DFT results

| compound | space group | system | measured | functional | remark | result |
|---|---|---|---|---|---|---|
| ordered InP0.5As0.25Sb0.25 | P-4m2 | neutral Sb_As, 32-atom supercell at -0.75% (001) epitaxial strain | - | PBEsol | - | computed energy gap between occupied and unoccupied states 0.000 eV |
| tetragonal O2Zr(100) slab | - | 9.1 Å thick | O2Zr (phase not stated): electron affinity = 2.5 eV | r2SCAN | - | electron affinity χ 1.93 eV |
| Ta | Im-3m | (110) surface, 18.5 Å film | work function = 4.8 eV (bcc, (110) face) | rVV10 | - | WF 4.98 eV |
| AlGaIn4Se6 | - | two-dimensional crystal | - | PBEsol | doubtful: it includes the strain energy of another functional's geometry | formation enthalpy -0.51 eV atom⁻¹ |
| Sc3AlN4 | R-3m | Pb substituting for Sc (site 1 of 2), 1 in 12 | - | r2SCAN | - | unit-cell parameter a 3.121 Å; unit cell dimension c 30.63 Å; average nearest-neighbor distance at the 6-coordinate dopant site 2.292 Å; volume change per atom 1.613 % |
| ordered GaP0.5As0.5 | P3m1 | - | - | r2SCAN+SOC | doubtful: it includes the strain energy of another functional's geometry | formation enthalpy -0.47 eV atom⁻¹ |
| CHfW | P3m1 | - | - | PBE | - | Θ_D (elastic) 390.3 K |
| wurtzite BP | - | Si_P, 1 out of 18 | undoped BP (F-43m): band gap = 2.0 eV (298 K) | LDA | - | computed largest gap near E_F 0.857 eV; computed energy gap between occupied and unoccupied states 0.000 eV |
| CaMo2O8Pb | I-4 | vanadium-for-Mo substitution (site 1 of 2), 1 out of 4 | - | PBEsol | - | computed largest gap near E_F 2.167 eV; computed energy gap between occupied and unoccupied states 0.000 eV |
| ordered Hf0.5Zr0.5Mo2 | F-43m | vanadium-for-Zr substitution, 1 out of 4 | - | PBEsol | - | near-Fermi-level density of states (DOS, window half-width ≈ 0.4 eV) 0.643 states/eV per atom |
| 1T-S2Sn | - | - | - | SevenNet-0+D3(BJ) (machine-learned potential) | - | average volume per atom 22.7 Å³ per atom |
| Sn2ReWS8 | - | sheet | - | PBE | - | mean nearest-neighbour (NN) spacing 2.441 Å; geometric thickness (center to center of the outermost atoms) 3.161 Å; unit-cell parameter a 6.691 Å; b-axis lattice constant 12.62 Å; average nearest-neighbor distance around Re (CN = 6) 2.402 Å; average nearest-neighbor distance around W (CN = 6) 2.430 Å |
| ordered Hf0.4Zr0.2Ti0.4N | I4/mmm | - | - | PET-MAD-S 1.6 (machine-learned potential) | - | bulk modulus B 228 GPa |
| K2PtCl6-type Cl6Rb2W(111) slab | - | 11.4 Å thick | - | PBEsol | - | surface formation energy 0.08 J/m2 |
| ordered In0.5Ga0.5P0.5As0.5 | P3m1 | Ge_Ga (next to 4 As), 1 out of 9 | - | PBE | - | computed energy gap between occupied and unoccupied states 0.000 eV |
| Al12NbTiW2 | I4/mmm | - | - | PBEsol | - | theoretical density 5.697 g/cm^3; mean nearest-neighbour (NN) spacing 2.683 Å; unit-cell parameter a 5.377 Å; unit cell dimension c 16.78 Å; average nearest-neighbor distance around Ti (CN = 12) 2.785 Å; average nearest-neighbor distance around Nb (CN = 12) 2.792 Å |
| BaSrTi2O6 | Fm-3m | - | - | r2SCAN | - | average volume per atom 12.4 Å³ per atom |
| Mg3LiAu2 | P-3m1 | - | - | MACE-MPA-0 (machine-learned potential) | - | formation enthalpy -0.53 eV atom⁻¹ |
| ordered Rb0.5K0.5AlF4 | Cmmm | - | - | PBEsol | - | average volume per atom 13.4 Å³ per atom |
| As2SiZn | R3m | Ga_Zn, 25% Ga substitution | - | PBE | - | unit-cell parameter a 4.042 Å; unit cell dimension c 19.34 Å; average nearest-neighbor distance at the 4-coordinate dopant site 2.487 Å; volume change per atom 1.141 % |
| CdGa2Se4 | P-42m | - | - | MACE-MPA-0 (machine-learned potential) | - | formation enthalpy -0.62 eV atom⁻¹ |
| FeNi2 | P2/m | - | - | PBEsol | - | computed band gap E_g 0.00 eV |
| Sn3PtSe8 | C2/m | - | - | rev-vdW-DF2 | - | CBM effective mass 0.34 m0 |
| Ni2PS6Sb | P31m | two-dimensional crystal, 1-layer-thick film | - | r2SCAN | doubtful | WF 5.70 eV |
| Zn4TeSSe2 | Pm | - | - | MACE-MPA-0 (machine-learned potential) | - | Θ_D (elastic) 246.0 K |
| Al3CoCu | P3m1 | Pt_Cu, 1 out of 6 | - | PBE | - | near-Fermi-level density of states (DOS, window half-width ≈ 0.4 eV) 0.336 states/eV per atom |
| Ga3AsSb2 | P3m1 | neutral Ga vacancy (next to 4 Sb), 24-atom cell | - | PBEsol | - | average nearest-neighbor outward relaxation at the defect site -0.374 Å; displacement d_max of the most displaced host atom 0.401 Å |
| Ga3In3Se4Te2 | - | two-dimensional crystal | - | r2SCAN+rVV10 | - | directionally averaged hole effective mass (harmonic mean) 0.286 m0 |
| ordered Hf0.125Zr0.875C | C2/m | - | - | r2SCAN | - | average volume per atom 13.0 Å³ per atom |
| ordered Sc0.5In0.5N | P3m1 | Ti_In (site 1 of 3), 1 out of 9 | - | PBEsol | - | unit-cell parameter a 3.224 Å; unit cell dimension c 15.62 Å; average nearest-neighbor distance at the 6-coordinate dopant site 2.177 Å; volume change per atom -1.311 % |
| LaNaO6Ti2 | I-42m | Ca_Na, 1 out of 4 | - | PBE0 | doubtful | total spin magnetic moment of the cell 0.250 μ_B; highest spin moment of any atom 0.033 μ_B |
| ordered CdS0.5Se0.5 | P3m1 | - | - | PBE | - | unit-cell parameter a 4.279 Å; unit cell dimension c 6.987 Å |